Computed values

Formula	Symmetry	System	measured	Functional	Remark	Result
NbWCN	P3m1	-1.2% isotropic strain within the (0001) plane	-	DFT-PBE	-	lattice parameter along the a axis 2.927 Å; cell parameter along the c axis 17.32 Å; crystal density 11.73 g/cm3; average nearest-neighbor distance 2.183 Å; min. N–1NN distance 2.150 Å; longest N–neighbour distance in the first coordination sphere 2.320 Å
Eu4Ag3InAs4	P-6m2	-	-	MACE-MPA-0 (machine-learned potential)	without LO-TO splitting	highest phonon wavenumber at q = 0 (without LO–TO splitting) 202 cm^-1
CuZnSe2	R3m	-1% isotropic strain within the (0001) plane	-	PET-OMat-S (machine-learned potential)	-	strain energy per atom 1.221 meV per atom; average in-plane normal stress (+ tensile, − compressive) -0.873 GPa
beta-disodium disulfide	-	-	formation enthalpy -398 kJ/mol for Na2S2 (powder, 298.15 K, experimental value quoted from the National Bureau of Standards tables)	DFT-PBEsol	-	E_form -0.84 eV atom⁻¹
RuCo2Ni	P4/mmm	-	-	MACE-MPA-0 (machine-learned potential)	without LO-TO splitting	highest phonon wavenumber at q = 0 (without LO–TO splitting) 211 cm^-1
IrCuAl3	P3m1	-	-	LDA (VWN)	-	computed band-gap energy 0.00 eV
Pb3SnTi2O9	Cmmm	at p = 3 GPa	-	DFT-PBEsol	doubtful	hole conductivity effective mass (directional harmonic mean) 0.476 m_e
Ca2AlBiO6	Fm-3m	-	-	DFT-PBEsol	-	V/N 12.0 Å³/atom